When Mg2Zn2TeSe3 [No. 42] is calculated with mBJ, the theoretical band gap is 2.8 eV.
We ran MACE-MPA-0 (machine-learned potential) on La2ZnPbSi2 [No. 44] (remark: doubtful: it relaxed to a cell whose proportions differ from the given one's by over 8%) and found that its formation energy per atom is -0.5 eV per atom.
We ran DFT (PBEsol) on ScIn2Ga3N6 [No. 157] (constrained to the ScIn2Al3N6 lattice) and found that its theoretical minimum direct energy gap is 1.630 eV.
We ran PBE+D3(BJ) on TaWMo2Se8 [No. 187] (-2.4% equibiaxial strain in (0001), other strain components zero) and found that its average distance from each atom to its closest neighbor is 2.531 Å, its shortest Mo–neighbor distance in the first coordination shell is 2.518 Å and its maximum first-shell bond length around molybdenum is 2.519 Å.
We ran DFT (PBE) on InGaBi2 [No. 115] (remark: doubtful) and found that its density of electronic states g(E) within roughly 0.2 eV on either side of the Fermi level is 0.135 states/eV per atom.
We ran DFT (PBEsol) on Li2H6SeSO10 [No. 1] (+1.6% equibiaxial strain in (010), other strain components zero) and found that its average distance from each atom to its closest neighbor is 1.328 Å, its shortest Se–neighbor distance in the first coordination shell is 1.634 Å and its maximum first-shell bond length around selenium is 1.735 Å.
We ran GW (G0W0 from PBE) on CuAu-ordered GaAlN2 [P-4m2] and found that its theoretical minimum direct energy gap is 4.074 eV.
When zirconium silicate [No. 65] is calculated with r²SCAN+rVV10, the theoretical minimum direct energy gap is 1.919 eV.
When ZrSnS3Se [No. 156] (-1.2% (0001) biaxial strain) is calculated with hybrid DFT (HSE06), the theoretical minimum direct energy gap is 2.013 eV.
We ran PET-OMAD-S (machine-learned potential) on Zn5SeTe4 [No. 12] and found that its bulk modulus B is 59 GPa.
When La2LuNbO7 [No. 40] is calculated with MACE-MPA-0 (machine-learned potential), the formation energy per atom is -3.5 eV per atom.
We ran SevenNet-0 (machine-learned potential) on Mn6InZnN2 [P4/mmm] and found that its formation energy per atom is -0.2 eV per atom.
When InSc3O6 [No. 6] (at 8 gigapascals) is calculated with DFT (r2SCAN), the mean atomic volume is 12 Å³ per atom.
When WTi2VS8 [No. 35] (+2.4% (001) biaxial strain) is calculated with DFT (r2SCAN), the density of electronic states g(E) within roughly 0.4 eV on either side of the Fermi level is 0.590 states/eV per atom, the strain energy E_s is 12.28 meV/atom and the avg. in-plane stress (+ = tension) is 4.283 GPa.
When SnSi3C2Ge2 [Pmm2] (+2.4% biaxial strain in the (100) plane) is calculated with DFT (PBEsol), the maximum first-shell bond length around carbon is 2.029 Å and the (100) out-of-plane strain is -1.636 %.
In the lab, Si (Fd-3m) shows a shear modulus of 63.7 GPa (300 K, sqrt(C44(C11-C12)/2) from single-crystal constants), a Young's modulus of 179 GPa (diamond cubic, 298 K), a C11 of 165 GPa (293 K), a C12 of 65 GPa (cubic, single crystal), a C44 of 79 GPa (298 K) and a Poisson's ratio of 0.23 (polycrystal). When c-silicon is calculated with MACE-MPA-0 (machine-learned potential), the polycrystalline shear modulus in the Voigt-Reuss-Hill approximation is 49.18 GPa, the aggregate Young's modulus Y (VRH) is 124.0 GPa, the elastic constant C11 is 127.3 GPa, the elastic constant C12 is 65.86 GPa, the elastic constant C44 is 67.40 GPa and the Poisson's ratio (Voigt–Reuss–Hill average) is 0.261.
We ran optB88-vdW on Nb3SnS6Se2 [No. 6] and found that its mean atomic volume is 22 Å³ per atom.
When zinc-blende GaAs [F-43m] (-0.75% biaxial strain in the (110) plane) is calculated with GFN1-xTB (tight binding), the frequency of the lowest Γ-point optical mode (negative values denote imaginary frequencies) is 214.1 cm^-1.
We ran PBE+D3(BJ) on NaLiS2 [P3m1] (+1.5% biaxial strain in the (0001) plane, other dimensions held) and found that its theoretical minimum direct energy gap is 1.299 eV.
When In3Al2As5 [No. 8] (+0.75% (001) biaxial strain) is calculated with DFT (r2SCAN), the unit cell dimension a is 13.99 Å, the lattice constant b is 4.221 Å, the lattice parameter c is 10.27 Å, the volumetric mass density is 4.887 g cm⁻³, the average distance from each atom to its closest neighbor is 2.534 Å and the shortest In–neighbor distance in the first coordination shell is 2.622 Å.
When Ge3Sn3N8 [No. 174] is calculated with PET-OMat-S (machine-learned potential), the mean atomic volume is 15 Å³ per atom.
We ran DFT (r2SCAN) on HfMoO5 [No. 107] (constrained to the VMoO5 lattice) and found that its average distance from each atom to its closest neighbor is 1.785 Å and its ⟨d_NN⟩ (Hf site, 5-fold coordination) is 1.903 Å.
When Cu2In2Bi [No. 156] is calculated with PET-OMat-S (machine-learned potential), the polycrystalline shear modulus in the Voigt-Reuss-Hill approximation is 10.50 GPa, the aggregate Young's modulus Y (VRH) is 29.72 GPa, the elastic constant C11 is 73.12 GPa, the elastic constant C12 is 57.31 GPa, the elastic constant C13 is 47.96 GPa and the elastic constant C33 is 73.04 GPa.
When IrCo3Si4 [R3] is calculated with WC, the theoretical band gap is 0.0 eV.
Measurements on InPS4 (I-4) find a volume of 23.87 Å³/atom (diffraction). When InPS4 [I-4] is calculated with AM05, the mean atomic volume is 25 Å³ per atom.
When Cd3HgS3Se [P3m1] (+3.6% shear strain between [1-100] and [11-20]) is calculated with revPBE (remark: doubtful: the gap is so narrow that the bands may be crossed or inverted), the theoretical minimum direct energy gap is 0.143 eV.
When RuNbN2 [No. 166] is calculated with MACE-MPA-0 (machine-learned potential), the bulk modulus B is 274 GPa.
When MgCd2S3 [P3m1] (on the lattice of MgZn2S3) is calculated with HSE06@PBE, the theoretical minimum direct energy gap is 2.979 eV.
We ran DFT (PBEsol) on rubidium hexafluorostannate [No. 164] and found that its mean atomic volume is 17 Å³ per atom.
When ScAlN2 [No. 123] (+1.2% (100) biaxial strain) is calculated with revPBE, the strain energy E_s is 4.507 meV/atom and the avg. in-plane stress (+ = tension) is 5.762 GPa.
We ran PET-OMat-S (machine-learned potential) on PbSnNSb [No. 156] and found that its elastic constant C44 is 0.82 GPa and its Poisson's ratio (Voigt–Reuss–Hill average) is 0.402.
When TiAlO3 [R3c] is calculated with DFT-LDA, the unit cell dimension a is 4.913 Å, the lattice parameter c is 13.20 Å, the volumetric mass density is 4.436 g cm⁻³ and the average distance from each atom to its closest neighbor is 1.880 Å.